[GW (G₀W₀@PBE)] AlGa3N4 (P3m1), [11-20] axis strained uniaxially by -0.75%: computed band gap = 3.58 eV; vs experiment: Al0.25Ga0.75N (alloy, amorphous): optical gap = 4.1 eV (film, from transmission cutoff near 300 nm, UV-visible transmission)
[LAK] GaN (P63/mmc): computed smallest direct gap = 2.075 eV; vs experiment: GaN (wurtzite, P63mc): band gap = 3.4 eV (optical)
[DFT-r2SCAN] ScGaO3 (R32) (remark: without LO-TO splitting): highest zone-center phonon frequency = 664 cm-1
[DFT-r2SCAN] WCS (C2/m): density of states within about 0.2 eV of the Fermi level = 0.382 states/eV per atom
[DFT-PBE] SnSi2 (Fm-3m): density of states at the Fermi level = 0.640 states/eV per atom, energy relative to the C2/m structure = 633.4 meV/atom
[SCAN] SnSiC2 (P63mc), [0001] axis strained uniaxially by -1.5%: computed band gap = 1.44 eV
[DFT-PBEsol] CdHgSe2 (P3m1), -3% biaxial strain in the (11-20) plane: volume = 28.0 Å³/atom
[rVV10] PtNi3Ge2Si2 (P4mm), (001) biaxial strain, ε = -1%: density of states within about 0.2 eV of the Fermi level = 0.324 states/eV per atom
[DFT-PBEsol] TlBiSe2 (R-3m), lattice fixed to that of TlBiS2: lowest optical phonon at the zone centre (negative if imaginary) = 58.53 cm⁻¹
[GFN1-xTB (tight binding)] Ga2Al5As7 (C2), C2 order with 48% unlike pairs: shear modulus (Hill average) = 28.45 GPa, Young's modulus (Hill average) = 74.31 GPa
[DFT-PBE] SrLaGaO4 (I4mm), on the lattice of SrLaAlO4: computed smallest direct gap = 3.553 eV
[DFT-r2SCAN] w-AlN (remark: without LO-TO splitting): highest zone-center phonon frequency = 740 cm-1; vs experiment: AlN (F-43m): highest zone-centre phonon = 646 cm⁻¹ (film, infrared spectroscopic ellipsometry)